LDA predicts that CrSBr [Pmmn, no. 59] has a maximum site-projected spin moment of 3.215 μB. Experimentally, it has an ordered moment of 3.09 μB (orthorhombic FeOCl-type, for Cr, 1.8 K, neutron powder diffraction).
PW91 gives NiO [R-3m, no. 166] a maximum site-projected spin moment of 1.327 μB. Experiment gives it an ordered moment of 2 μB (rhombohedral, for Ni, neutron diffraction).
PW91 predicts that spinel ZnCr<sub>2</sub>O<sub>4</sub> (remark: not the ground state) has a maximum site-projected spin moment of 2.709 μB.
PBEsol predicts that K<sub>2</sub>MnF<sub>4</sub> [I4/mmm, no. 139] has a maximum site-projected spin moment of 4.126 μB. In the lab, K2MnF4 (I4/mmm) shows an ordered moment of 4.54 μB (K2NiF4 type, single crystal, for Mn, 4.2 K, neutron scattering).
PW91 predicts that CoTiO3 [R-3] has a maximum site-projected spin moment of 2.566 μB. In experiments on it, the ordered moment is 3.08 μB (ilmenite, for Co, 1.5 K, neutron powder diffraction).
PBE predicts that C substituting for N (site 3 of 4) in YScGa4N6 [Cm] (5.56% C) has a maximum site-projected spin moment of 0.294 μB.
r2SCAN gives the (010) beta-Mn<sub>2</sub>V<sub>2</sub>O<sub>7</sub> surface [C2/m, no. 12] (8.5 Å thick film) a maximum site-projected spin moment of 3.954 μB.
PBE predicts that a S-on-Br substitution in Cs<sub>2</sub>ClBr [R-3m, no. 166] (1 in every 7 substituted) (remark: doubtful) has a maximum site-projected spin moment of 0.847 μB.
PBEsol gives a neutral Ge vacancy defect (site 2 of 2) in SiGe<sub>2</sub>N<sub>4</sub> [P2<sub>1</sub>/m, no. 11] (28-atom supercell) (remark: doubtful) a maximum site-projected spin moment of 0.330 μB.
PBEsol gives the (010) FeNbO<sub>4</sub> surface [Cmmm, no. 65] (6.7 Å thick film) (remark: not the ground state) a maximum site-projected spin moment of 3.920 μB.
PBE predicts that Zn<sub>18</sub>Te<sub>17</sub>Cl [R3m, no. 160] (remark: doubtful) has a maximum site-projected spin moment of 0.015 μB.
HSEsol gives CoC<sub>2</sub>N<sub>2</sub>S<sub>2</sub> [C2/m, no. 12] a maximum site-projected spin moment of 0.892 μB. Experimentally, it has an ordered moment of 3.02 μB (for Co, 1.5 K, neutron powder diffraction).
HSE03 gives the (100) O'3-NaNiO<sub>2</sub> surface [C2/m, no. 12] (10.0 Å thick film) a maximum site-projected spin moment of 0.919 μB.
r2SCAN gives a neutral Sb vacancy in K2SbNbO6 [Pmm2] (40-atom cell) a maximum site-projected spin moment of 0.640 μB.
PBEsol predicts that a Te-on-Cl substitution in rock salt KCl (1 in every 16 substituted) (remark: doubtful) has a maximum site-projected spin moment of 0.347 μB.
PBEsol predicts that a neutral Ge vacancy in β-Ge3N4 [P63/m] (28-atom cell) (remark: doubtful) has a maximum site-projected spin moment of 0.356 μB.
HSE06 predicts that an isolated sheet of CrIBr<sub>2</sub> has a maximum site-projected spin moment of 2.967 μB.
PBE gives 2H-BaMnO<sub>3</sub> [P6<sub>3</sub>/mmc, no. 194] a maximum site-projected spin moment of 2.693 μB. Measurements on BaMnO3 (P63/mmc) find an ordered moment of 1.31 μB (for Mn, 1.7 K, neutron powder diffraction).
PBEsol predicts that Cr<sub>3</sub>FeO<sub>6</sub> [R3, no. 146] has a maximum site-projected spin moment of 3.540 μB.
AM05 predicts that TiVO3 [R3c] (remark: not the ground state; doubtful: the moment doesn't fit the electron count, so bands are partly filled on this k-mesh) has a maximum site-projected spin moment of 2.043 μB.
PBEsol+U gives H4FeO2Cl2 [C2/m] (remark: doubtful: it relaxed to a cell whose proportions differ from the given one's by over 8%) a maximum site-projected spin moment of 3.704 μB.
r2SCAN predicts that Mn<sub>2</sub>SSe [R-3m, no. 166] has a maximum site-projected spin moment of 4.259 μB.
r²SCAN+D3(BJ) predicts that the (001) GdGaO<sub>3</sub> surface [C2/m, no. 12] (17.3 Å thick film) has a maximum site-projected spin moment of 6.859 μB.
LDA predicts that a slab cut parallel to the (100) plane of MnO<sub>2</sub> (thickness t ≈ 9 Å) (remark: not the ground state) has a maximum site-projected spin moment of 2.330 μB.
HSEsol predicts that an isolated sheet of BiVP<sub>2</sub>Br<sub>2</sub> [Pm, no. 6] (2-layer) has a maximum site-projected spin moment of 1.203 μB.
PBE predicts that InTiF<sub>4</sub> [P-43m, no. 215] has a maximum site-projected spin moment of 0.660 μB.
PBEsol predicts that MnInV2O8 [C2/m] has a maximum site-projected spin moment of 2.964 μB.
r2SCAN gives SrMnO<sub>3</sub> [P6<sub>3</sub>/mmc, no. 194] (remark: not the ground state) a maximum site-projected spin moment of 2.791 μB. Experiment gives SrMnO3 (Pm-3m) an ordered moment of 2.6 μB (for Mn, 77 K, neutron diffraction).
LDA gives Na<sub>2</sub>Mn<sub>2</sub>AsSb [P4mm, no. 99] a maximum site-projected spin moment of 3.335 μB.
LDA predicts that an isolated sheet of MnBi<sub>2</sub>Se<sub>2</sub>Te<sub>2</sub> [R3m, no. 160] (2-layer) has a maximum site-projected spin moment of 4.604 μB.
HSE06 gives V<sub>2</sub>AlO<sub>4</sub> [Imma, no. 74] a maximum site-projected spin moment of 2.459 μB.
PBE predicts that Ruddlesden-Popper Sr<sub>2</sub>MnO<sub>4</sub> has a maximum site-projected spin moment of 2.525 μB. In experiments on it, the ordered moment is 2.42 μB (K2NiF4 type, for Mn, along c, neutron diffraction).